formula, symmetry, system, method, result, experiment
FeNiO3, "R-3, rhombohedral", -, PBE, calculated band-gap energy 0.00 eV, -
AuCuSn2, "P-3m1, trigonal", -, revPBE, DOS within ~0.2 eV of EF 0.339 states/eV per atom; average electron speed at the Fermi level 11.07 10⁵ m/s, -
SrBaRhO4, "I4mm, tetragonal", +2.4% biaxial strain parallel to (001), PBEsol, perpendicular strain ε⊥ along the (001) normal -1.491 %, -
WSTe, "P-3m1, trigonal", -2.25% biaxial strain parallel to (0001), GW (G0W0@PBE), calculated band-gap energy 0.80 eV, -
Y2Sc2InGa2N7, "Imm2, orthorhombic", +2% biaxial strain parallel to (010), PBEsol, cell volume per atom 12.1 Å^3/atom, -
cristobalite-type BPO4, "I-4, tetragonal", -, PBEsol, theoretical density 2.738 g/cc; ⟨dNN⟩ 1.478 Å; a-axis length 4.385 Å; unit-cell parameter c 6.674 Å; avg. NN distance at the B site (4 neighbors) 1.466 Å, "density = 2.802 g/cm³ (high-cristobalite type, X-ray density), a = 4.341, c = 6.653 Å (H0_7)"
Ga3Al3P5As, P3m1, +0.5% biaxial strain in the (0001) plane, GFN1-xTB (tight binding), cell volume per atom 22.2 Å^3/atom, -
Eu2IrRhGe2, "Pmc2_1, orthorhombic", -, PBE+U, cell volume per atom 20.6 Å^3/atom, -
SnZrO3, "P4mm, tetragonal", -, HSE06@PBE, calculated band-gap energy 2.17 eV, -
SnSiO4, "Cmmm, orthorhombic", "under biaxial strain of +1% in the (001) plane, other dimensions fixed", GW (G0W0@PBE), calculated band-gap energy 3.83 eV, -
InGaN2, "Pna2_1, orthorhombic", -, PBE, calculated min. direct gap 0.504 eV, "In0.5Ga0.5N (alloy, wurtzite, P63mc): band gap = 1.75 eV (film, 295 K, optical absorption)"
Fe2PtNi, "Cmmm, orthorhombic", -, WC, net magnetic moment μ 1.61 Bohr magnetons per atom, -
Ta2ZrCN2, "Pm, monoclinic", -, PBE, DOS within ~0.2 eV of EF 0.444 states/eV per atom, -
rock-salt TiN, Fm-3m, -, PBEsol, DOS within ~0.2 eV of EF 0.403 states/eV per atom; average electron speed at the Fermi level 7.327 10⁵ m/s; Voigt–Reuss–Hill shear modulus 199.4 GPa; polycrystalline Young's modulus (Hill) 489.9 GPa; elastic stiffness constant C11 640.1 GPa; elastic stiffness constant C12 131.0 GPa, "shear modulus = 210 GPa (polycrystal, 298 K), Young's modulus = 450 GPa (298 K), C11 = 625 GPa (cubic), C12 = 165 GPa (cubic)"
In2AlSb3, "P3m1, trigonal", -1% uniaxial strain parallel to [11-20], PET-MAD-S 1.6 (machine-learned potential), cell volume per atom 32.9 Å^3/atom, -
Fe3Mn6GeSi2, P-3m1, -0.75% biaxial strain in the (0001) plane, MACE-MPA-0 (machine-learned potential), strain energy per atom 1.257 meV atom⁻¹; mean in-plane stress σ∥ (positive = tensile) -2.380 GPa, -